Calculated properties

Calculations on the (010) surface plane of cotunnite-type CaH2 (Pnma, #62) (t_film = 7.1 Å) with PET-OMAD-S (machine-learned potential) yield a surface energy of 0.75 J/m². Calculations on the (11-20) surface of NaBiSSe (R3m) (8.3 Å film) with HSE06@PBE yield a computed min. direct gap of 2.552 eV. With SevenNet-0 (machine-learned potential), we obtain for Li2TaNbO6 (R-3) a G_VRH of 81.19 GPa, an isotropic Young's modulus in the Voigt–Reuss–Hill (VRH) scheme of 200.5 GPa, a Γ-point frequency of the computational cell's topmost phonon branch of 858.8 cm^-1, a Poisson's ratio (Hill) of 0.235, a speed of sound (longitudinal, polycrystalline) of 6.361 km s⁻¹ and a transverse wave speed cT in a polycrystalline solid of 3.744 km s⁻¹. With LDA, we obtain for TaNb2VP4 (Cm, #8) (remark: doubtful: it includes the strain energy of another functional's geometry) an enthalpy of formation of -1.04 eV per atom. With LDA, we obtain for Ba2ZrTiO6 (Fm-3m) a calculated density of 6.421 g/cm3, a mean distance to the closest neighbouring atom of 2.154 Å, an a-axis lattice constant of 8.079 Å, an average distance between Zr and its 6 nearest neighbours of 2.074 Å and an average distance between Ti and its 6 nearest neighbours of 1.965 Å. With PBE, we obtain for La3Si2 (P4/mbm) an average DOS within approximately ±0.4 eV of the Fermi level of 1.042 states/eV per atom. Calculations on Al4PAs2Sb (P-42m, #111) with PBEsol yield a volume per atom of 24.1 Å³/atom. Calculations on ordered Ga0.5Al0.5Sb (Pmc2_1, #26) with r2SCAN yield a volume per atom of 29.2 Å³/atom. Calculations on a neutral S vacancy defect (next to 2 Sn and 1 V) in SnNbVS6 (Cm, #8) (27-atom simulation cell) with PBE+D3(BJ) yield an average outward movement of the atoms coordinating the defect site of 0.124 Å and a largest displacement of a host atom of 0.276 Å. With PBE, we obtain for Ti substituting for Ta in Ta2NbGe6 (C222) (1 in 8) a substitutional energy of -0.69 eV. With vdW-DF-cx, we obtain for FeCo2Ni3Pd2 (Pm, #6) an average DOS within approximately ±0.4 eV of the Fermi level of 1.129 states/eV per atom, a spin polarisation near the Fermi level of -62.48 % and a largest local magnetic moment (spin contribution) of 2.821 μ_B. With PET-OMat-S (machine-learned potential), we obtain for the (001) surface of ZrAs2 (Pnma) (13.7 Å film) a surface energy of 1.17 J/m². Calculations on the (110) surface plane of zinc-blende CdTe (F-43m, #216) (t_film = 9.2 Å) with PBE+D3 (remark: doubtful: it includes the strain energy of another functional's geometry) yield a surface energy of 0.35 J/m². With LDA, we obtain for the (001) surface plane of alpha-cristobalite SiO2 (P4_12_12, #92) (t_film = 6.8 Å) a VBM depth below vacuum of 8.17 eV. In the lab, SiO2 (amorphous) shows an ionisation energy of 9.4 eV. With PBE+rVV10L, we obtain for bcc Fe (Im-3m, #229) an average DOS within approximately ±0.2 eV of the Fermi level of 0.945 states/eV per atom, a mean Fermi speed of 4.094 10⁵ m/s, a spin polarisation near the Fermi level of 46.41 % and a largest local magnetic moment (spin contribution) of 2.151 μ_B. In experiments on Fe (Im-3m), the ordered moment is 2.175 μB (α, for Fe, 300 K, spin moment). Calculations on Mo (Im-3m) with PBEsol yield an average DOS within approximately ±0.2 eV of the Fermi level of 0.621 states/eV per atom and a mean Fermi speed of 7.969 10⁵ m/s. With PBE, we obtain for Li2HfO3 (C2/c, #15) an average distance between Hf and its 6 nearest neighbours of 2.090 Å. Calculations on BeZn3S3Se (R3m, #160) with PBEsol yield a hole effective mass mh* harmonically averaged over directions of 0.375 m_e, a G_VRH of 35.79 GPa, an isotropic Young's modulus in the Voigt–Reuss–Hill (VRH) scheme of 93.21 GPa, a C11 of 129.7 GPa and a C12 of 53.13 GPa. Calculations on substitutional W on the Ta site (site 1 of 2) in TaNb2N3 (Cm, #8) (doped with 25% tungsten) with PBE yield an a-axis lattice constant of 10.70 Å, a lattice parameter b of 2.911 Å, a cell parameter along the c axis of 8.715 Å, an average distance from the dopant site to its 6 nearest neighbors of 2.205 Å and a lattice volume change on a per-atom basis of -0.536 %. With PBEsol, we obtain for the (10-10) surface plane of Mo3CP2 (R32, #155) (t_film = 9.4 Å) an average DOS within approximately ±0.2 eV of the Fermi level of 0.533 states/eV per atom. Calculations on the (11-20) surface plane of trigonal LiNbO3 (t_film = 10.3 Å) with HSE06@PBE yield an electron affinity χ of 3.09 eV. When LiNbO3 (R3c) is measured, the electron affinity is 1.5 eV. With r2SCAN, we obtain for cubic BaSnO3 (Pm-3m) a volume per atom of 14.2 Å³/atom. Measurements on BaSnO3 (Pm-3m) find a volume of 13.87 Å³/atom (diffraction). Calculations on NaScSTe (R3m, #160) with BLYP yield an enthalpy of formation of -1.51 eV per atom. With PBEsol, we obtain for α-Ti an a-axis lattice constant of 2.901 Å, a cell parameter along the c axis of 4.590 Å, a calculated density of 4.752 g/cm3, a mean distance to the closest neighbouring atom of 2.841 Å and a min. internuclear distance of 2.841 Å. In experiments on it, a = 2.95, c = 4.681 Å (α (hcp), XRD) and the density is 4.5 g/cm³ (α, hexagonal). Calculations on Hf3MoW2N6 (P3, #143) with r2SCAN yield an average DOS within approximately ±0.4 eV of the Fermi level of 0.165 states/eV per atom. Calculations on a neutral Se vacancy defect (site 2 of 3) in ordered MgTe0.25Se0.75 (R3m, #160) (32-atom supercell, -3% in-plane biaxial strain, (0001)-oriented in the ordered crystal's frame, pure-element reservoirs) with PBE yield a formation enthalpy of 4.03 eV. Calculations on neutral interstitial N in rock-salt InN (Fm-3m, #225) (32-atom simulation cell) with PBEsol yield a largest displacement of a host atom of 0.639 Å. Calculations on ThAs (Pm-3m) with PBEsol yield a Poisson's ratio (Hill) of 0.308, a speed of sound (longitudinal, polycrystalline) of 3.930 km s⁻¹, a transverse wave speed cT in a polycrystalline solid of 2.070 km s⁻¹ and a ΘD (elastic) of 240.9 K. With rVV10, we obtain for substitutional As on the Te site (next to 3 Sc) in ScGe2SbTe5 (P3m1, #156) (site fraction 1/20) an a-axis lattice constant of 4.270 Å, a cell parameter along the c axis of 17.12 Å, an average distance from the dopant site to its 3 nearest neighbors of 2.689 Å and a lattice volume change on a per-atom basis of -1.562 %. Calculations on Ga substituting for C (site 2 of 2) in GeC3O8 (C2) (1 in 6) with r2SCAN yield a computed largest gap near EF of 4.873 eV and a computed E_LUMO − E_HOMO of 0.000 eV. With r2SCAN, we obtain for the (010) surface plane of TaNbAsP (Imm2, #44) (t_film = 6.8 Å) (remark: doubtful: it includes the strain energy of another functional's geometry) a surface energy of 2.56 J/m². With revPBE, we obtain for 4H-Ag (P6_3/mmc, #194) an average DOS within approximately ±0.2 eV of the Fermi level of 0.269 states/eV per atom and a mean Fermi speed of 13.72 10⁵ m/s.